When triclinic Mn3VO6 (space group P1) is calculated with r2SCAN+U, the energy of formation is -2.1 eV per atom.

We ran r2SCAN+rVV10 on monoclinic La2PdSe4 (space group P21/c) and found that its energy of formation is -1.8 eV per atom.

We ran r2SCAN+rVV10 on tetragonal BaZnBr4 (space group I41/a) and found that its energy of formation is -1.8 eV per atom.

We ran DFT-PBE on tetragonal zinc manganite (space group I41/a) and found that its energy of formation is -1.6 eV per atom. When ZnMn2O4 (hetaerolite, I41/amd) is measured, the formation enthalpy is -1337 kJ/mol (298.15 K).

When K6AgO2Cl (space group P4/mmm) is calculated with DFT-HSE06, the energy of formation is -1.0 eV per atom.

When tetragonal NaHgSb (space group P4/nmm) is calculated with DFT-r2SCAN, the energy of formation is -0.3 eV per atom.

We ran DFT-HSE06 on orthorhombic Na3YCu2Se4 (space group Pmma) and found that its energy of formation is -1.2 eV per atom.

We ran PBE0 on LiBF4 (space group I-4) and found that its energy of formation is -3.1 eV per atom. In experiments on LiBF4 (P3121), the formation enthalpy is -1839 kJ/mol (298 K, reaction calorimetry).

We ran r2SCAN+rVV10 on cubic potassium hexaiodotechnetate(IV) (space group Fm-3m) and found that its energy of formation is -0.9 eV per atom.

We ran DFT-r2SCAN on tetragonal LiPdPtAs (space group P4/nmm) and found that its energy of formation is -0.4 eV per atom.

When tetragonal Ac2MgO4 (space group I4/mmm) is calculated with DFT-HSE06, the energy of formation is -3.1 eV per atom.

We ran r2SCAN+rVV10 on trigonal Na2OsF6 (space group P-31m) and found that its energy of formation is -2.4 eV per atom.

When orthorhombic Ta4WNi2Os (space group Pmma) is calculated with DFT-PBE, the energy of formation is -0.3 eV per atom.

We ran DFT-r2SCAN on triclinic Na2Li5Cu2Cl11 (space group P-1) and found that its energy of formation is -1.6 eV per atom.

When rhombohedral Nb2Be17 (space group R-3m) is calculated with DFT-r2SCAN, the energy of formation is -0.2 eV per atom.

When tetragonal lead tetrafluoride (space group I4/mmm) (ISPIN = 1) is calculated with DFT-r2SCAN, the energy of formation is -2.0 eV per atom. Experimentally, PbF4 (I4/mmm) has a formation enthalpy of -1.95 eV/atom (298 K).

When hexagonal Zr5Pt3Ga (space group P63/mcm) is calculated with DFT-r2SCAN, the energy of formation is -0.9 eV per atom.

We ran r2SCAN+U on tetragonal Rb2AgNiF6 (space group I4/mmm) and found that its energy of formation is -2.4 eV per atom.

When orthorhombic C2SbH7 (space group Pmn21) is calculated with r2SCAN+D4, the energy of formation is 0.0 eV per atom.

We ran r2SCAN+rVV10 on RbCoO2 (space group P4/nmm) and found that its energy of formation is -1.5 eV per atom.

We ran DFT-r2SCAN on orthorhombic K2Mn3S4 (space group Ibam) and found that its energy of formation is -1.2 eV per atom.

We ran DFT-r2SCAN on RhPd2H5 (space group P3m1) and found that its energy of formation is 0.0 eV per atom.

We ran DFT-r2SCAN on rhombohedral cesium tantalate (space group R3m) and found that its energy of formation is -2.7 eV per atom.

When NaFeAs (space group P4/nmm) is calculated with DFT-PBE, the energy of formation is -0.3 eV per atom.

We ran DFT-PBE on Mn4W3O13 (space group P-43m) and found that its energy of formation is -1.8 eV per atom.

When tetragonal ThNi2 (space group I41/amd) is calculated with DFT-r2SCAN, the energy of formation is -0.4 eV per atom.

When tetragonal CoZrN (space group P4/nmm) is calculated with DFT-r2SCAN, the energy of formation is -1.2 eV per atom.

When cubic Lu3PbC (space group Pm-3m) is calculated with DFT-r2SCAN, the energy of formation is -0.7 eV per atom.

We ran DFT-PBE on monoclinic CuCoS4 (space group P21/c) and found that its energy of formation is -0.2 eV per atom.

When ludlockite PbFe4As10O22 is calculated with r2SCAN+U+rVV10, the energy of formation is -1.5 eV per atom.

We ran DFT-HSE06 on tetragonal CuRh2O4 (space group I41/amd) and found that its energy of formation is -0.8 eV per atom.

When rhombohedral SrCaFe2O6 (space group R32) is calculated with r2SCAN+U, the energy of formation is -2.2 eV per atom.